Task: estimate the self-consistent phonons (a learned potential corrected by r2SCAN+D4, on DFT's structure as the potential relaxed it when warm) result for ZrB (No. 166) (temperature: 300).
Answer: lowest static phonon frequency in the supercell at 300 K (SCPH, r2SCAN-corrected potential) 45 1/cm, static frequency of the softest cell-doubling mode at 300 K (SCPH, r2SCAN-corrected potential) 45 1/cm, static frequency of the lowest Γ-point optical phonon at 300 K from SCPH with an r2SCAN-corrected potential 173 1/cm, anharmonicity measure σ including zero-point motion at 300 K from SCPH with an r2SCAN-corrected potential 0.15, SCPH volume V at T = 300 K with an interatomic potential corrected to the r2SCAN level 13.94 Å³/atom and SCPH phonon free energy at 300 K using a machine-learned potential corrected to r2SCAN 49.6 meV/atom

Task: estimate the self-consistent phonons (a learned potential corrected by r2SCAN+D4, on DFT's structure as the potential relaxed it when warm) result for rhombohedral Sb2Se3 (temperature: 300).
Answer: lowest static phonon frequency in the supercell at 300 K (SCPH, r2SCAN-corrected potential) 16 1/cm, static frequency of the softest cell-doubling mode at 300 K (SCPH, r2SCAN-corrected potential) 16 1/cm, static frequency of the lowest Γ-point optical phonon at 300 K from SCPH with an r2SCAN-corrected potential 47 1/cm, anharmonicity measure σ including zero-point motion at 300 K from SCPH with an r2SCAN-corrected potential 0.34, SCPH volume V at T = 300 K with an interatomic potential corrected to the r2SCAN level 27.88 Å³/atom and SCPH phonon free energy at 300 K using a machine-learned potential corrected to r2SCAN -58.0 meV/atom
When Sb2Se3 (Pnma) is measured, the volume is 27.09 Å³/atom (diffraction).

Task: estimate the self-consistent phonons (a learned potential corrected by r2SCAN, on DFT's structure as the potential relaxed it when warm) result for gurimite (Ba3V2O8) (temperature: 300).
Answer: lowest static phonon frequency in the supercell at 300 K (SCPH, r2SCAN-corrected potential) 47 1/cm, static frequency of the softest cell-doubling mode at 300 K (SCPH, r2SCAN-corrected potential) 47 1/cm, static frequency of the lowest Γ-point optical phonon at 300 K from SCPH with an r2SCAN-corrected potential 56 1/cm, static frequency of the softest zone-centre optic mode, when that mode is polar, from SCPH at 300 K using an r²SCAN-corrected interatomic potential 56 1/cm, anharmonicity measure σ including zero-point motion at 300 K from SCPH with an r2SCAN-corrected potential 0.21 and SCPH volume V at T = 300 K with an interatomic potential corrected to the r2SCAN level 16.13 Å³/atom
Experimentally, it has a volume of 15.70 Å³/atom (diffraction).

Task: estimate the self-consistent phonons (a learned potential corrected by r2SCAN+rVV10, on DFT's structure as the potential relaxed it when warm) result for sinoite (Si2ON2) (temperature: 300).
Answer: lowest static phonon frequency in the supercell at 300 K (SCPH, r2SCAN-corrected potential) 72 1/cm, static frequency of the softest cell-doubling mode at 300 K (SCPH, r2SCAN-corrected potential) 84 1/cm, static frequency of the lowest Γ-point optical phonon at 300 K from SCPH with an r2SCAN-corrected potential 185 1/cm, static frequency of the softest zone-centre optic mode, when that mode is polar, from SCPH at 300 K using an r²SCAN-corrected interatomic potential 185 1/cm, anharmonicity measure σ including zero-point motion at 300 K from SCPH with an r2SCAN-corrected potential 0.17 and SCPH volume V at T = 300 K with an interatomic potential corrected to the r2SCAN level 11.86 Å³/atom
As measured, Si2ON2 (Cmc21) has a volume of 11.70 Å³/atom (diffraction).

Q: What does self-consistent phonons (a learned potential corrected by r2SCAN, on DFT's structure as the potential relaxed it when warm) give for Sc2Tc3Si4 (No. 14) (temperature: 300)?
A: The lowest static phonon frequency in the supercell at 300 K (SCPH, r2SCAN-corrected potential) is 54 1/cm, the static frequency of the softest cell-doubling mode at 300 K (SCPH, r2SCAN-corrected potential) is 56 1/cm, the static frequency of the lowest Γ-point optical phonon at 300 K from SCPH with an r2SCAN-corrected potential is 54 1/cm, the anharmonicity measure σ including zero-point motion at 300 K from SCPH with an r2SCAN-corrected potential is 0.17, the SCPH volume V at T = 300 K with an interatomic potential corrected to the r2SCAN level is 15.04 Å³/atom and the SCPH phonon free energy at 300 K using a machine-learned potential corrected to r2SCAN is 14.9 meV/atom.

Q: What does self-consistent phonons (a learned potential corrected by r2SCAN, on DFT's structure as the potential relaxed it when warm) give for AgZnInTe3 (No. 8) (temperature: 300)?
A: The lowest static phonon frequency in the supercell at 300 K (SCPH, r2SCAN-corrected potential) is 22 1/cm, the static frequency of the softest cell-doubling mode at 300 K (SCPH, r2SCAN-corrected potential) is 25 1/cm, the static frequency of the lowest Γ-point optical phonon at 300 K from SCPH with an r2SCAN-corrected potential is 31 1/cm, the static frequency of the softest zone-centre optic mode, when that mode is polar, from SCPH at 300 K using an r²SCAN-corrected interatomic potential is 31 1/cm, the anharmonicity measure σ including zero-point motion at 300 K from SCPH with an r2SCAN-corrected potential is 0.28 and the SCPH volume V at T = 300 K with an interatomic potential corrected to the r2SCAN level is 32.45 Å³/atom.

Task: estimate the self-consistent phonons (a learned potential corrected by r2SCAN+rVV10, on DFT's structure as the potential relaxed it when warm) result for Ba2SrThTe7 (No. 44) (temperature: 300).
Answer: lowest static phonon frequency in the supercell at 300 K (SCPH, r2SCAN-corrected potential) 21 1/cm, static frequency of the softest cell-doubling mode at 300 K (SCPH, r2SCAN-corrected potential) 25 1/cm, static frequency of the lowest Γ-point optical phonon at 300 K from SCPH with an r2SCAN-corrected potential 27 1/cm, static frequency of the softest zone-centre optic mode, when that mode is polar, from SCPH at 300 K using an r²SCAN-corrected interatomic potential 27 1/cm, anharmonicity measure σ including zero-point motion at 300 K from SCPH with an r2SCAN-corrected potential 0.26 and SCPH volume V at T = 300 K with an interatomic potential corrected to the r2SCAN level 37.87 Å³/atom

Q: What does self-consistent phonons (a learned potential corrected by r2SCAN, on DFT's structure as the potential relaxed it when warm) give for PdCd6 (No. 63) (temperature: 300)?
A: The lowest static phonon frequency in the supercell at 300 K (SCPH, r2SCAN-corrected potential) is 10 1/cm, the static frequency of the softest cell-doubling mode at 300 K (SCPH, r2SCAN-corrected potential) is 10 1/cm, the static frequency of the lowest Γ-point optical phonon at 300 K from SCPH with an r2SCAN-corrected potential is 28 1/cm, the anharmonicity measure σ including zero-point motion at 300 K from SCPH with an r2SCAN-corrected potential is 0.35, the SCPH volume V at T = 300 K with an interatomic potential corrected to the r2SCAN level is 20.95 Å³/atom and the SCPH phonon free energy at 300 K using a machine-learned potential corrected to r2SCAN is -72.7 meV/atom.